Within r²SCAN, L21 Ru2VGa is found to have a volume of 13.3 Å³ per atom. Within HSE06, changed by as much as spin-orbit coupling changes PBE's, HgInTeCl3 [#11] (gap: HSE06, wavelength: 589, thickness: 500) is found to have a theoretical band gap with spin-orbit coupling of 3.12 eV. intermetallic Ca2MgCd2 [#139] was studied in r2SCAN, for the best-conducting or the mean polarisation, where its energy of the lowest plasmon for the best-conducting or the mean polarisation equals 8.84 eV. intermetallic Mg2HgGa [#225] (wavelength: 800, thickness: 10) was studied in PBEsol, where its least plasma energy over polarisations equals 9.92 eV, its reflectance at 800 nm equals 96 %, its plasmonic quality −ε1/ε2 at 800 nm equals 7.63, its lightness L* equals 90, its redness a* equals 16 and its yellowness b* equals 10. Within r²SCAN, GaBr2O4(ClO2) [#11] is found to have an electronic permittivity of 2.81, a lowest optical vibration at Γ of 50 cm⁻¹ and a highest vibration at Γ, with the longitudinal shift of 848 cm⁻¹. Within r²SCAN, CdReCO6 [P-1] is found to have a density of 4.62 g/cm³, an energy above competing phases of 101 meV/atom and a cohesive energy of 5.22 eV/atom. Within r2SCAN+rVV10, BaCuP (barium copper phosphide) [#194] is found to have a volume of 22.9 Å³ per atom. Sr2Nb2O7 (strontium niobium oxide) [#46] was studied in r²SCAN, where its volume equals 13.9 Å³ per atom. When Sr2Nb2O7 (Cmc21) is measured, the volume is 13.58 Å³/atom (diffraction). Within HSE06, on the structure from r2SCAN+rVV10, CdSnSiS4 [I-4] is found to have an electronic permittivity in HSE06 of 7.64. scheelite-type BiAsO4 was studied in r²SCAN, where its mean electron effective mass equals 0.60 electron masses. TlOH [P213] was studied in DD-r2SCANH with spin-orbit coupling, where its excess of the least direct gap over the band gap by DD-r2SCANH equals 0.00 eV. Within a thermal average over PBEsol's bands (fitted to HSE06's, with spin-orbit coupling), CuBSeS [#9] (carriers: holes) is found to have a holes' conductivity mass on HSE06's bands of 0.432 mₑ. Zr2Au [I4/mmm] was studied in r²SCAN, where its mean absorption of a small sphere in water from 700 to 1350 nm equals 4.4 μm² per μm³ and its mean absorption of a small sphere in water from 400 to 700 nm equals 13.5 μm² per μm³. K4LiNb3O10 (potassium lithium niobium oxide) [#186] was studied in HSE06, where its theoretical least direct gap equals 4.38 eV. cubic Heusler LuPt2In was studied in r2SCAN, for the best-conducting or the mean polarisation (remark: above a zero of ε1 at 2.78 eV that is too damped to count), where its energy of the lowest plasmon for the best-conducting or the mean polarisation equals 12.78 eV. Within r2SCAN+rVV10, Ta2B2O7(C2O4) [Amm2] is found to have a net magnetic moment of 0.00 μB per atom. Within PBEsol, ScI2 (scandium iodide) [#164] (wavelength: 633, thickness: 10) is found to have a yellowness b* of -17, a chroma C* of 17, a share of sunlight that a flat surface absorbs of 68 %, a share of daylight that a film 10 nm thick passes of 92 % and a width of the hyperbolic range of photon energy of 1.15 eV. CsCuO (cesium copper oxide) [#63] was studied in r²SCAN, where its density equals 4.51 g/cm³, its energy above competing phases equals -59 meV/atom and its cohesive energy equals 3.54 eV/atom. Within r2SCAN+rVV10, PdNb2S6 (palladium niobium sulfide) [#12] is found to have a density of 4.60 g/cm³, an energy above competing phases of -11 meV/atom, a cohesive energy of 5.02 eV/atom and a states at Fermi level of 0.14 per eV per atom. Ni2ZnAl [Fm-3m] was studied in r²SCAN, where its formation energy equals -0.46 eV per atom. K3CoO4 (potassium cobalt oxide) [#217] was studied in r2SCAN+U, where its formation energy equals -1.27 eV per atom. Ca3B2N4 [#148] was studied in r²SCAN, where its electronic permittivity equals 4.04, its lowest optical vibration equals 59 cm⁻¹, its highest vibration at Γ, with the longitudinal shift equals 1804 cm⁻¹ and its polar coupling factor 1/ε∞ − 1/ε0 equals 0.177. LaBiO4 (lanthanum bismuth oxide) [#15] (temperature: 300) was studied in Boltzmann equation in PET-MAD, on a structure that the potential relaxed and DFT didn't, where its share of the lattice thermal conductivity that is tunnelling between modes at 300 K by the Boltzmann equation in a learned potential equals 9 %, its share of the heat-carrying phonons' scattering that is by four-phonon collisions at 300 K by the Boltzmann equation in a learned potential equals 7 % and its free path beyond which half of the heat is carried at 300 K by the Boltzmann equation in a learned potential equals 23.0 nm. AgSbTe2 [#227] was studied in r2SCAN+rVV10, where its volume equals 27.8 Å³ per atom. Measurements on AgSbTe2 (P4/mmm) find a volume of 27.91 Å³/atom (293 K, diffraction). Na2Mo2O7 (sodium molybdenum oxide) [#4] was studied in r2SCAN+rVV10, where its change of the mean refractive index with pressure equals 17.98 10⁻³ per GPa, its largest stress-optic coefficient equals 37.4 per TPa, its largest acousto-optic figure of merit for longitudinal sound equals 67.68 10⁻¹⁵ s³/kg and its largest Brillouin figure n⁷p²/ρv equals 1137.7 10⁻⁹ m² s/kg. Within r2SCAN+U, La2CoGaO6 (lanthanum cobalt gallium oxide) [#148] is found to have a volume of 11.4 Å³ per atom. Within r²SCAN, RbScH4 [P4/mmm] is found to have a formation energy of -0.33 eV per atom. Within r²SCAN, LiMnS2 [I41/amd] is found to have a largest atomic moment of 3.78 μB, a magnetisation of 0.72 T, a size of the spin polarisation at Fermi level of 100 % and a lead of parallel spins over the best other order of 9 meV per magnetic atom. In3IBr2 [#63] was studied in r2SCAN+rVV10, where its static dielectric constant equals 52.3. Within r²SCAN, intermetallic Ir2FeAl [#225] is found to have a largest atomic moment of 3.42 μB, a magnetisation of 0.98 T, a size of the spin polarisation at Fermi level of 72 % and a lead of parallel spins over the best other order of 30 meV per magnetic atom. intermetallic AuPbBi [#107] was studied in isotropic Eliashberg theory in PBEsol, where its superconducting temperature by isotropic Eliashberg theory equals 4.1 K. Within r²SCAN, KLiBaZnF6 [F-43m] is found to have an electronic permittivity of 2.34, a lowest optical vibration at Γ of 74 cm⁻¹ and a highest vibration at Γ, with the longitudinal shift of 477 cm⁻¹.